According to DFT (LDA), the (11-20) surface of Hg3SeTe2 (space group P3m1) (6.8 Å film) (remark: doubtful: it includes the strain energy of another functional's geometry) has a surface energy of 0.37 J/m².
At the DFT (PBEsol) level, the (010) face of orthorhombic CaF<sub>2</sub> (calcium difluoride) (space group Pmc2<sub>1</sub>) (film thickness 8.3 Å) shows an ionization energy of 7.74 eV. Measurements on CaF2 (Fm-3m) find an ionisation energy of 11.96 eV (printed as work function, Fermi energy plus half the gap).
At the DFT (PBEsol) level, tetragonal MnFeNi<sub>2</sub> (space group I-4m2) (remark: not the ground state; doubtful) shows a density of states within about 0.2 eV of the Fermi level of 0.796 states/eV per atom and a mean Fermi velocity of 2.816 10⁵ m/s.
According to DFT (PBE), α-gallium sesquioxide (space group R-3c) (remark: doubtful: it includes the strain energy of another functional's geometry) has a formation energy of -1.77 eV per atom. Measurements on Ga2O3 (C2/m) find a formation enthalpy of -1089 kJ/mol, or -2.258 eV/atom (298 K, Kubaschewski thermochemical tables).
At the DFT (PBEsol) level, orthorhombic ZrTi<sub>3</sub>O<sub>8</sub> (space group C222) shows a theoretical widest gap near the Fermi level of 2.264 eV and a theoretical gap between filled and empty levels of 2.264 eV.
According to DFT (PBEsol), V<sub>Li</sub><sup>0</sup> (site 3 of 6) in monoclinic Li<sub>6</sub>SbAsO<sub>8</sub> (space group P2) (supercell size: 32 atoms, reference: pure elements) has a formation energy of 5.06 eV.
At the DFT (PBEsol) level, the (010) face of orthorhombic InGaN<sub>2</sub> (space group Pmc2<sub>1</sub>) (film thickness 11.8 Å) shows an ionization energy of 5.19 eV.
At the LAK level, V<sub>Ge</sub><sup>0</sup> (site 4 of 5) in trigonal SnGe<sub>5</sub>Si<sub>2</sub> (space group P3m1) (supercell size: 32 atoms, reference: pure elements) (remark: doubtful: it includes the strain energy of another functional's geometry) shows a formation energy of 2.83 eV.
According to DFT (r2SCAN), the (0001) face of Na3As-type trisodium antimonide (film thickness 14.3 Å) has an ionization energy of 2.89 eV. When Na3Sb (P63/mmc) is measured, the ionisation energy is 3.1 eV (film, photoelectric threshold energy, photoemission threshold).
According to DFT (PBEsol), H<sub>i</sub><sup>0</sup> in orthorhombic ZnS (zinc monosulfide) (space group Imm2) (32-atom simulation cell, +0.75% equibiaxial strain parallel to (110)) has a largest shift of a host atom of 0.578 Å.
According to PET-OMat-S (machine-learned potential), Sb substituting for Te in cinnabar CdTe (space group P3121) (1 in 12) has a substitution energy of 1.14 eV.
According to DFT (PBE), Cu3Au-type Cu<sub>3</sub>Pt has a density of states within about 0.2 eV of the Fermi level of 0.425 states/eV per atom and a mean Fermi velocity of 6.120 10⁵ m/s.